Experimentally, unstrained InSc3N (Pm-3m) has a volume of 17.60 Å³/atom (diffraction). PET-OMat-S (machine-learned potential) predicts that antiperovskite InSc$_{3}$N (biaxial ε$_{∥}$ = +0.5%, (001) plane) has an average volume per atom of 18 Å3/atom. LDA predicts that Pt5NiGe2Si2 (space group Cm) (-2% biaxial strain in the (001) plane) has an a of 11.69 angstrom, a length of lattice vector b of 3.261 angstrom, a unit cell dimension c of 7.502 angstrom, a calculated density of 14.35 g/cm^3, an average nearest-neighbor distance ⟨d$_{NN}$⟩ of 2.420 angstrom and a distance from nickel to the closest atom in its first coordination shell of 2.364 angstrom. HSE06 gives MnSnCl6 (space group R3) (+3% biaxial strain in the (0001) plane) a largest on-site spin moment of 4.558 Bohr magnetons. revTPSS predicts that Al$_{2}$Ga$_{2}$Sc$_{3}$LuO$_{12}$ (space group R3, rhombohedral) (uniaxially strained by -1.2% along [0001]) (remark: doubtful: it includes the strain energy of another functional's geometry) has an E$_{strain}$ of -1.276 meV/atom.